Calculations on antiferrodistortive SrTiO3 (under biaxial strain of -2% in the (001) plane) with rigid-ion Morse (force field) (remark: doubtful; without LO-TO splitting) yield a highest Γ-point phonon frequency of 730 cm-1. In experiments on unstrained SrTiO3 (cubic perovskite, Pm-3m), the highest zone-centre phonon is 546.1 cm⁻¹ (single crystal, 300 K, FTIR reflectivity).
Calculations on MgGeO3 (R32, rhombohedral) with rigid-ion Morse (force field) (remark: without LO-TO splitting) yield a highest Γ-point phonon frequency of 847 cm-1. In experiments on MgGeO3 (R-3), the highest zone-centre phonon is 722 cm⁻¹ (powder, Raman and infrared spectroscopy).
With PBE, we obtain for Na4IrO4 (I4/m) (remark: without LO-TO splitting) a highest Γ-point phonon frequency of 684 cm-1.
Calculations on wurtzite GaN (P63mc) with PBEsol (remark: without LO-TO splitting) yield a highest Γ-point phonon frequency of 678 cm-1. In experiments on it, the highest zone-centre phonon is 692 cm⁻¹ (300 K, inelastic x-ray scattering).